PBE run on InSbTe3 [Cc] finished: closest atom–atom distance = 2.822 Å
PBEsol run on HfZr2N3 [I4/mmm], (110) slab, 6.8 Å film finished: surface energy per unit area = 1.63 J/m^2
PBEsol run on chalcopyrite AgAlSe2 [I-42d], (110) surface, 4.2 Å film finished: calculated band gap = 2.55 eV; vs observed: bulk AgAlSe2 (chalcopyrite, I-42d): band gap = 2.55 eV
r²SCAN run on TaN [P-3m1], neutral N vacancy (V_{N}), 36-atom cell finished: D(E) averaged from about 0.4 eV below to about 0.4 eV above EF = 0.331 states/eV per atom
PET-OMat-S+D3(BJ) (machine-learned potential) run on SnMoS4 [P-6m2], substitutional Cu on the Sn site (Cu_{Sn}), 1 in 4 finished: energy of substitution = 1.01 eV
PBE run on Zr3GeO8 [I-42m], neutral O vacancy (V_{O}) (3-fold site), 24-atom cell finished: calculated largest energy gap near the Fermi level = 2.413 eV, calculated energy separation between the highest filled and lowest empty states = 0.772 eV
PBE run on NaLiNb2O6 [R3], substitutional Hg on the Na site (Hg_{Na}), 1 in 4 (remark: doubtful: it includes the strain energy of another functional's geometry) finished: energy of substitution = 4.75 eV
PBEsol run on δ-WC, under -3% of biaxial strain in the (0001) plane finished: D(E) averaged from about 0.4 eV below to about 0.4 eV above EF = 0.138 states/eV per atom
PBE run on Mg3NP [Pnma], (100) slab, 11.8 Å film finished: mean distance to the closest neighbouring atom = 2.181 Å, film thickness measured between the outermost atomic centers = 10.71 Å, closest atom–atom distance = 2.017 Å
PBEsol run on TiSn2S3Se3 [P3m1] finished: D(E) averaged from about 0.4 eV below to about 0.4 eV above EF = 0.162 states/eV per atom
PBEsol run on CdSiO3 [C2/m] finished: heat of formation = -1.95 eV atom⁻¹; vs observed: CdSiO3 (phase not stated): formation enthalpy = -1189 kJ/mol (298 K)
PBEsol run on Ga6PAs5 [P3m1] (remark: doubtful) finished: static dielectric constant ε0 = 16.0
PBE run on ordered Ge0.7Sn0.1Si0.2 [Imm2] finished: enthalpy of mixing ΔH_mix from the Cm end members Ge7Si3 and Ge7Sn3 = 22.44 meV/atom
LDA run on Te-I, (0001) slab, 4.0 Å film finished: surface energy per unit area = 0.70 J/m^2
PBE run on ordered In0.6Al0.4P [Imm2] finished: hole effective mass (harmonic mean over directions) = 0.421 mₑ
BLYP run on MgAl2HfO6 [Imm2], substitutional Bi on the Mg site (Bi_{Mg}), 1 in 4 finished: cell spin magnetic moment = 1 μB, largest local magnetic moment (spin contribution) = 0.386 μB
PBE run on hcp Al [P63/mmc], (11-20) slab, 11.4 Å film (remark: doubtful: it includes the strain energy of another functional's geometry) finished: surface energy per unit area = 1.04 J/m^2; vs observed: Al (Fm-3m): mean surface energy = 1.1 J/m² (300 K, approximate)
HSE06 run on GeS, nanosheet finished: calculated band gap = 1.68 eV
PET-OMat-S (machine-learned potential) run on NiPtCd2Al8 [P2/m], neutral Al vacancy (V_{Al}) (next to 3 Cd and 1 Pt), 24-atom cell, from the pure elements finished: formation energy E_f = 0.15 eV
PBE0@PBE run on ordered InAs0.5P0.5 [P3m1], (11-20) slab, 8.4 Å film finished: calculated band gap = 2.47 eV
PBE run on In3Te2S, sheet finished: mean distance to the closest neighbouring atom = 2.740 Å, z_max − z_min of the atomic positions = 5.786 Å, a-axis length = 4.238 Å, b = 21.94 Å, mean nearest-neighbour (NN) distance of tellurium for a coordination number of 3 = 2.860 Å
PBE run on bcc Fe [Im-3m], (111) slab, 11.3 Å film finished: work function Φ = 3.97 eV; vs observed: work function = 4.81 eV ((111) face)
PBE run on Mg2Si, slab cut parallel to the (110) plane, about 11 Å thick, with Pb for the outermost Mg finished: mean distance to the closest neighbouring atom = 2.752 Å, z_max − z_min of the atomic positions = 9.786 Å, distance from a substituted site to the nearest host atom in the film = 2.817 Å
PBE run on ZnTe [P6422], (11-20) slab, 7.8 Å film finished: conduction band minimum below the vacuum level = 3.74 eV; vs observed: ZnTe (zincblende, F-43m): electron affinity = 3.53 eV
TPSS run on cubic CdSe [F-43m], (110) slab, 12.9 Å film finished: ionization potential = 5.70 eV; vs observed: CdSe (phase not stated): ionisation energy = 6.62 eV (single crystal, (110) face, 1x1 surface)
PBEsol run on ThCo2Si2 [I4/mmm], (100) surface, 8.0 Å film finished: total magnetic moment per atom = 0.00 μB/atom
PBEsol run on Ga2LuAlO6 [R3] finished: static dielectric constant ε0 = 15.0
PBEsol run on Cd2Zn2S3Se [Pm], neutral S vacancy (site 1 of 3), 32-atom cell, from the pure elements finished: formation energy E_f = 2.09 eV
MEAM (force field) run on FePd [R-3m] finished: volume = 13.7 Å^3/atom
optB88-vdW run on WNbO4 [Cmmm], (010) slab, 10.6 Å film (remark: doubtful: it includes the strain energy of another functional's geometry) finished: surface energy per unit area = 1.58 J/m^2
PBEsol run on LaTeF [P4/nmm], (100) slab, 10.6 Å film finished: ionization potential = 4.28 eV
PBEsol run on ordered MgS0.6Se0.4 [Cm], (010) slab, 6.1 Å film finished: surface energy per unit area = 0.60 J/m^2